| Compound | Symmetry | Case | observed | Functional | Remark | Calculated band gap [eV] |
|---|---|---|---|---|---|---|
| tetragonal WNi₂ | I4/mmm, tetragonal | on the lattice of NbNi2 | - | HSE06 | - | 0.0 |
| triclinic C₁₀H₁₂P₂ | P1̄, triclinic | - | - | MS-PBEl | - | 2.7 |
| monoclinic Sb₃S₄ | C2/m, monoclinic | - | - | r2SCAN+rVV10 | - | 0.0 |
| cubic Mo₄Au₃O₁₂ | Im3̄, cubic | on the lattice of Mo4Cu3O12 | - | HSE06 | - | 0.0 |
| SnGe2SiO8 | Cmmm | +0.8% uniaxial strain along [010] | - | HSE06@PBE | - | 3.7 |
| SiC | P3m1 | -2% biaxial strain in the (11-20) plane | unstrained SiC (4H, P63mc): band gap = 3.2 eV (300 K) | GW (G0W0@r2SCAN) | - | 2.6 |
| C7H5BrO2 | P21 | - | - | PBEsol+D3(BJ) | - | 2.2 |
| Mn2GeBr6 | P-31m | P-31m order with 67% unlike pairs | - | revM06 | - | 5.4 |
| tetragonal TiWMn | I4mm, tetragonal | -1% biaxial strain in the (110) plane | - | r2SCAN | - | 0.0 |
| rhombohedral La₂ScTe | R3̄m, rhombohedral | - | - | LDA | - | 0.0 |
| NaSbTe2 | R3m | - | NaSbTe2 (alloy, Fm-3m): band gap = 0.47 eV | PBE0 | - | 1.5 |
| orthorhombic FeCoPtAu₅ | Pmm2, orthorhombic | - | - | HISS | - | 0.0 |
| tetragonal PdNiAu₆ | I4/mmm, tetragonal | -2% biaxial strain in the (001) plane | - | vdW-DF3-opt1 | - | 0.0 |
| trigonal PbMn₂F₆ | P3̄1m, trigonal | - | - | WC | - | 2.1 |
| tetragonal Rh₄CuAl₅ | P4/mmm, tetragonal | +2.4% biaxial strain in the (001) plane | - | HSE06 | - | 0.0 |
| tetragonal RuPt₂Ni₂Ga₅ | P4mm, tetragonal | at 2 GPa | - | r2SCAN | - | 0.0 |
| monoclinic MnIrO₄ | P2/m, monoclinic | +1% biaxial strain in the (100) plane | - | HSE06 | doubtful | 0.0 |
| rhombohedral Pb₃Be₄S₃Te₄ | R3m, rhombohedral | - | - | r2SCAN | - | 0.0 |
| tetragonal BaMn₂PSb | I4mm, tetragonal | on the lattice of BaMn2PAs | - | HSE06 | - | 0.0 |
| C18H12Cl4 | P-1 | - | - | HSE06+D3(BJ) | doubtful: the cell isn't fully relaxed | 2.1 |
| BaCaPt | P4/nmm | - | - | HSE06 | - | 0.0 |
| Sn3Si2GeN8 | Cm | at 10 GPa | - | WC | - | 1.4 |
| orthorhombic Al₅As₃Se₃ | Pmm2, orthorhombic | at 2 GPa | - | r2SCAN | - | 1.6 |
| orthorhombic Pb₂Sn₂Se₃Te | Amm2, orthorhombic | - | - | r2SCAN+SOC | doubtful: the gap is so narrow that the bands may be crossed or inverted | 0.1 |